DFT results

DFT (PBEsol) run on rocksalt LaP (Fm-3m, No. 225), under 8 GPa pressure finished: mean atomic volume = 24.5 Å3/atom [measured: LaP (Fm-3m) at ambient pressure: volume 27.34 Å³/atom (diffraction)]